Calculated properties

When hexagonal AgIn in P6̄m2 (+1% biaxial strain in the (11-20) plane) is calculated with MACE-MPA-0 (machine-learned potential), the energy relative to the unstrained structure is 0.791 meV/atom and the mean biaxial stress (tension positive) is 0.588 GPa.
We ran PBE on tetragonal Nb₈Ni₂GaSi in P422 and found that its density of states N(E) averaged over approximately E_F ± 0.4 eV is 0.841 states/eV per atom.
We ran PBE+U on orthorhombic LiNiMnO₄ in Imma and found that its formation energy per atom is -1.73 eV atom⁻¹.
When orthorhombic NbZr₃O₈ in Pmmm is calculated with r2SCAN, the formation energy per atom is -3.38 eV atom⁻¹.
In experiments on Ru (P63/mmc), the volume is 13.55 Å³/atom (diffraction). When Ru in Im-3m is calculated with PBEsol, the cell volume per atom is 13.6 A^3/atom.
We ran PBEsol on rhombohedral SnGe₃ in R3m (+0.5% biaxial strain in the (0001) plane) and found that its lattice strain Δd/d_0 of the (0001) planes is -0.232 %.
We ran LDA on rhombohedral MgZnO₂ in R3̄m and found that its structural energy difference relative to the Pmmn form is 8.56 meV/atom.
When LuTaO4 in Pc is calculated with HSE06, the calculated direct band gap is 5.321 eV.
When tetragonal MgSc₂Ga₂ in P4/mbm is calculated with SCAN, the density of states N(E) averaged over approximately E_F ± 0.2 eV is 0.646 states/eV per atom.
We ran RPBE on Sc2Zr2O7 in Fd-3m and found that its calculated direct band gap is 1.871 eV.
When monoclinic Li₄YTaO₆ in C2 (+0.8% uniaxial strain along [100]) is calculated with PBEsol, the average electron effective mass is 0.83 m_e.
Experimentally, unstrained ZnS (F-43m) has a highest zone-centre phonon of 276.9 cm⁻¹ (inelastic neutron scattering at room temperature). We ran PET-OMat-S (machine-learned potential) on 4H-zinc monosulfide (-1.5% biaxial strain in the (0001) plane) (remark: without LO-TO splitting) and found that its maximum zone-center phonon frequency (no LO-TO splitting) is 333 1/cm.